Computed values

formula  symmetry  theory  volume [A^3/atom]  experiment
Th2Ni2Hg  P4/mbm, tetragonal  r2SCAN meta-GGA  21.3  -
Sc2NbN  Immm, orthorhombic  r2SCAN meta-GGA  17.0  -
Bi2CuFeO6  R3  r2SCAN+U  12.1  -
Sc2Rh3Au3  P4mm, tetragonal  r2SCAN+rVV10  16.0  -
WTe2  Pmn21, orthorhombic  r2SCAN+rVV10  26.3  -
Mn2Fe3Ga3  Cm, monoclinic  r2SCAN meta-GGA  13.2  -
Mg3HfCu8  P3m1, trigonal  revTPSS  13.9  -
La16Bi15ScO48  R3, rhombohedral  B3LYP  18.3  -
Mg3BN3  P63/mmc, hexagonal  r2SCAN+rVV10  12.3  volume = 12.46 Å³/atom (diffraction)
GdRhAl  Pnma, orthorhombic  r2SCAN meta-GGA  19.4  -
Zn3Al2Se6  C2, monoclinic  r2SCAN+rVV10  23.2  -
LuGa2  Cmmm, orthorhombic  r2SCAN meta-GGA  19.4  -
Tl2Ba2CaCu2O8  I4/mmm  r2SCAN meta-GGA  15.3  volume = 14.52 Å³/atom (diffraction)
Cu7Ge  Pmmn, orthorhombic  r2SCAN meta-GGA  11.9  -
double perovskite Ba2NiWO6  -  r2SCAN+U+rVV10  13.1  volume = 13.12 Å³/atom (diffraction)
ordered GeTe0.5Se0.5  R-3m, rhombohedral  HSE06 hybrid DFT  24.2  -
HfBe2  P6/mmm, hexagonal  r2SCAN meta-GGA  13.1  -
RhCd2  P4/mmm, tetragonal  r2SCAN+rVV10  20.4  -
ordered NdTe0.5Se0.5  R3m, rhombohedral  r2SCAN+rVV10  29.0  -
Sr32ScV7N32  P1, triclinic  r2SCAN meta-GGA  18.7  -
LuBi3Nb12O36  Cm  r2SCANh  12.6  -
ScSiO  P4/nmm, tetragonal  r2SCAN meta-GGA  14.9  -
alpha-SrSiO3  -  HSEsol  14.6  volume = 14.87 Å³/atom (293 K, diffraction)
BiScSe3  P21/m, monoclinic  r2SCANh  28.0  -